| Compound | Space group | Case | Theory | Remark | Result | experiment |
|---|---|---|---|---|---|---|
| germanium tetrafluoride (GeF4) | I-43m | under 1 GPa pressure | HSE06+D3 | - | unit-cell edge length a 5.310 angstrom; mass density 3.296 g/cm³; mean nearest-neighbour distance 1.689 angstrom; shortest Ge–X distance (X in the first shell) 1.689 angstrom; largest Ge–ligand distance in the first coordination shell 1.689 angstrom | GeF4 (I-43m) at ambient pressure: a = 5.485 Å (diffraction), density = 3.148 g/cm³ (solid) |
| Mg2Zn2SeTe3 | R3m | - | HSE06 hybrid DFT | - | unit-cell edge length a 4.366 angstrom; unit cell dimension c 42.95 angstrom; mass density 4.505 g/cm³; mean nearest-neighbour distance 2.632 angstrom; shortest Se–X distance (X in the first shell) 2.478 angstrom; largest Se–ligand distance in the first coordination shell 2.626 angstrom | - |
| RaPbSe2 (radium lead selenide) | R-3m | - | r2SCAN meta-GGA | - | unit-cell edge length a 4.615 angstrom; unit cell dimension c 22.49 angstrom; mass density 7.099 g/cm³; mean nearest-neighbour distance 3.215 angstrom | - |
| HfOI2 | Cm | - | r2SCAN+D3(BJ) | - | unit-cell edge length a 6.423 angstrom; b 3.708 angstrom; unit cell dimension c 8.333 angstrom; mass density 7.763 g/cm³; mean nearest-neighbour distance 2.620 angstrom; average bond length from Hf to its 3 closest atoms 2.141 angstrom | - |
| Ti2Na2RbCsO6 | Amm2 | +2.4% [100] uniaxial strain | r2SCAN meta-GGA | - | unit-cell edge length a 5.722 angstrom; b 5.942 angstrom; unit cell dimension c 10.96 angstrom; mass density 4.064 g/cm³; mean nearest-neighbour distance 2.126 angstrom; shortest Cs–X distance (X in the first shell) 2.932 angstrom | - |
| NiPtBr6 | R-3 | - | r2SCAN meta-GGA | not the ground state | unit-cell edge length a 6.335 angstrom; unit cell dimension c 17.20 angstrom; mass density 6.111 g/cm³; mean nearest-neighbour distance 2.514 angstrom | - |
| TiFeIrZn intermetallic | F-43m | - | r2SCAN meta-GGA | doubtful | unit-cell edge length a 6.034 angstrom; mass density 10.93 g/cm³; mean nearest-neighbour distance 2.613 angstrom | - |
| ZrPd2O6 | P-31m | +1% uniaxial strain along [1-100] | r2SCAN meta-GGA | - | unit-cell edge length a 5.128 angstrom; unit cell dimension c 4.503 angstrom; mass density 6.517 g/cm³; mean nearest-neighbour distance 2.003 angstrom; shortest Pd–X distance (X in the first shell) 1.989 angstrom; largest Pd–ligand distance in the first coordination shell 1.993 angstrom | - |
| Zr3Co4Ge4 (zirconium cobalt germanide) | Immm | - | r2SCAN meta-GGA | - | unit-cell edge length a 3.829 angstrom; b 6.587 angstrom; unit cell dimension c 12.89 angstrom; mass density 8.173 g/cm³; mean nearest-neighbour distance 2.483 angstrom; shortest Ge–X distance (X in the first shell) 2.375 angstrom | - |
| CsRbAu2Se2 (cesium rubidium gold selenide) | Amm2 | - | HSE06 hybrid DFT | - | unit-cell edge length a 7.112 angstrom; b 7.128 angstrom; unit cell dimension c 8.678 angstrom; mass density 5.815 g/cm³; mean nearest-neighbour distance 2.816 angstrom; average bond length from Rb to its 13 closest atoms 3.933 angstrom | - |
| Co2YSiP | I4mm | - | r2SCAN meta-GGA | - | unit-cell edge length a 3.879 angstrom; unit cell dimension c 9.384 angstrom; mass density 6.251 g/cm³; mean nearest-neighbour distance 2.387 angstrom | - |
| BaCaSn | P4/nmm | - | r2SCAN meta-GGA | - | unit-cell edge length a 5.271 angstrom; unit cell dimension c 8.419 angstrom; mass density 4.204 g/cm³; mean nearest-neighbour distance 3.340 angstrom | - |